B1 In2 O12 P3 [P6_3/m, hexagonal] by PBE -> lattice parameter a 8.317 Å, cell parameter along the c axis 7.899 Å [measured: a = 8.17, c = 7.737 Å (293 K, diffraction)]
Ho1 Ir1 [Pm-3m, cubic] by vdW-DF-cx -> lattice parameter a 3.367 Å [measured: a = 3.383 Å (CsCl type)]
K2SO4 [Pnma] by PBE (remark: without LO-TO splitting) -> highest Γ-point phonon frequency 1116 1/cm [measured: highest zone-centre phonon 1146 cm⁻¹ (powder, Raman)]
AlB2-type terbium diboride by r2SCAN -> V/N 12 Å³/atom [measured: volume 12.20 Å³/atom (diffraction)]